Calculated properties

Calculations on Mg6SSe5 (Cm) with GGA-PBE yield a m_e* of 0.21 m0.
With r²SCAN, we obtain for HfTa2C3 (P2/m) a length of lattice vector a of 5.534 Å, a unit cell dimension b of 3.192 Å, a lattice parameter c of 7.821 Å, a volumetric mass density of 13.86 g/cc, a mean nearest-neighbour distance of 2.247 Å and a conventional-cell β of 90.13 degrees.
With PET-OMAD-S (machine-learned potential), we obtain for ordered SnS0.25Se0.25Te0.5 (C2/m) a ΔE_f of -0.36 eV atom⁻¹.
Calculations on Sn2GeSi (P3m1) with GFN1-xTB (tight binding) (remark: without LO-TO splitting) yield a highest-frequency Γ mode without LO–TO splitting of 354 1/cm.
With r²SCAN, we obtain for NaPSeTe (R3m) (remark: doubtful: it includes the strain energy of another functional's geometry) a ΔE_f of -0.34 eV atom⁻¹.
Calculations on ordered Sc0.5In0.5N (C2/m) (biaxially strained by -1% in the (001) plane) with GGA-PBEsol yield a total energy per atom referenced to zero strain of 3.268 meV atom⁻¹ and an average in-plane stress (tensile positive) of -4.236 GPa.
With DFT-LDA, we obtain for MgSnO2 (Pmm2) (remark: doubtful: it includes the strain energy of another functional's geometry) a ΔE_f of -1.82 eV atom⁻¹.
With PET-OMat-S (machine-learned potential), we obtain for Pb3Bi2 (P-3m1) (remark: doubtful: it relaxed to a cell whose proportions differ from the given one's by over 8%; without LO-TO splitting) a highest-frequency Γ mode without LO–TO splitting of 83 1/cm.
With PET-MAD-S 1.6 (machine-learned potential), we obtain for Si3Al (I4/mmm) (at 8 GPa) (remark: doubtful: it relaxed to a cell whose proportions differ from the given one's by over 8%) a cell volume per atom of 13.4 Å3/atom.
Calculations on MgSc2C2 (P-6m2) (biaxially strained by +0.5% in the (0001) plane) with GGA-PBE (remark: without LO-TO splitting) yield a highest-frequency Γ mode without LO–TO splitting of 575 1/cm.
With r²SCAN, we obtain for CoPtPAs (Pmm2) a volumetric mass density of 10.16 g/cc, a mean nearest-neighbour distance of 2.373 Å, a length of lattice vector a of 3.559 Å, a unit cell dimension b of 5.301 Å, a lattice parameter c of 6.234 Å and a ⟨d_NN⟩ (Pt site, 8-fold coordination) of 2.573 Å.
With GGA-PBE, we obtain for Hf2ZrC3 (Cmcm) a DOS near E_F (about ±0.4 eV) of 0.141 states/eV per atom.
With HSE06@PBE, we obtain for Zn2SSe (P3m1) (+2.25% biaxial strain in the (0001) plane, other dimensions held) a calculated min. direct gap of 2.423 eV.
With MACE-MPA-0 (machine-learned potential), we obtain for TmYAg2 (Fm-3m) a cell volume per atom of 23.8 Å3/atom.
Calculations on MgZn2O3 (I-4m2) (biaxially strained by +2.4% in the (001) plane) with GGA-PBEsol yield a calculated min. direct gap of 1.316 eV. Experiment gives MgZn2O3 (alloy, P63mc) a band gap of 3.99 eV (film, optical transmission).
Calculations on palmierite-type Ba3Nb2O8 (uniaxially strained by +1.5% along [1-100]) with GGA-PBE yield a total energy per atom referenced to zero strain of 0.671 meV atom⁻¹ and an applied uniaxial stress (σ > 0 for tension) of 0.881 GPa.
Calculations on cadmium fluoride (P4_2/mnm) with r²SCAN yield a calculated energy band gap of 3.53 eV. In experiments on CdF2 (cubic fluorite, Fm-3m), the band gap is 8.0 eV.
With GGA-PBEsol, we obtain for a two-dimensional structure of ordered MoS1.5Se0.5 a m_e* of 0.53 m0.
With r²SCAN, we obtain for AuGaAl2Sb4 (Cm) a ⟨d_NN⟩ (Au site, 4-fold coordination) of 2.676 Å.
With DFT-LDA, we obtain for TaGa3 (I4/mmm) (-1% biaxial strain in the (001) plane) a cell volume per atom of 14.8 Å3/atom. Experimentally, unstrained TaGa3 (I4/mmm) has a volume of 16.05 Å³/atom (diffraction).
With GGA-PBEsol, we obtain for SnSi7Ge8 (Pm) a minimum first-shell coordination distance d_min of Si of 2.352 Å and a longest Si–neighbour distance in the first coordination sphere of 2.439 Å.
Calculations on ordered Hf0.75Ti0.25N (R-3m) (biaxially strained by +0.8% in the (10-10) plane) with PET-MAD-S 1.6 (machine-learned potential) yield a total energy per atom referenced to zero strain of 1.841 meV atom⁻¹ and an average in-plane stress (tensile positive) of 3.285 GPa.
With PET-MAD-S 1.6 (machine-learned potential), we obtain for ordered Hf0.5Ti0.5NiSn (Pmn2_1) (biaxially strained by +4.5% in the (100) plane) (remark: without LO-TO splitting) a highest-frequency Γ mode without LO–TO splitting of 236 1/cm.
With GGA-PBE, we obtain for niobium phosphide (P-6m2) a volumetric mass density of 6.424 g/cc, a mean nearest-neighbour distance of 2.545 Å, a length of lattice vector a of 3.329 Å, a lattice parameter c of 3.337 Å and a ⟨d_NN⟩ (Nb site, 6-fold coordination) of 2.545 Å. Measurements on NbP (β, I41md) find a density of 6.54 g/cm³ (X-ray).
Calculations on ordered In0.25Ga0.5Al0.25P (Pm) (uniaxially strained by +2% along [001]) with DFT-LDA yield a m_e* of 0.18 m0.
With HSE06@PBE, we obtain for a two-dimensional structure of lead selenide (ε_biax = +2.4% in plane) an electron affinity (EA) of 3.16 eV.
With MACE-MPA-0 (machine-learned potential), we obtain for La2YScO6 (Amm2) an incompressibility of 124 GPa.
Calculations on ordered Mg0.375Zn0.625O (P3m1) (biaxially strained by +2% in the (11-20) plane) with MACE-MPA-0+D3(BJ) (machine-learned potential) yield a total energy per atom referenced to zero strain of 5.487 meV atom⁻¹ and an average in-plane stress (tensile positive) of 3.707 GPa.
With GGA-PBEsol, we obtain for ordered GeS0.5Te0.5 (R-3m) a volumetric mass density of 5.699 g/cc, a mean nearest-neighbour distance of 2.764 Å, a length of lattice vector a of 3.988 Å, a lattice parameter c of 19.35 Å and a ⟨d_NN⟩ (Ge site, 6-fold coordination) of 2.815 Å.
With GGA-PBE, we obtain for Sr2RuNbO6 (P4/mmm) (biaxially strained by +1.6% in the (110) plane) a calculated energy band gap of 0.00 eV.
Calculations on lutetium monosulfide (F-43m) with PET-OMAD-S (machine-learned potential) yield a ΔE_f of -1.53 eV atom⁻¹. In the lab, LuS (Fm-3m) shows a formation enthalpy of -416.6 kJ/mol, or -2.159 eV/atom (powder, 298 K, Knudsen effusion mass spectrometry with Gibbs-Duhem integration).
With SevenNet-0 (machine-learned potential), we obtain for rock-salt hafnium nitride (Fm-3m) (uniaxially strained by -2% along [001]) (remark: without LO-TO splitting) a highest-frequency Γ mode without LO–TO splitting of 383 1/cm.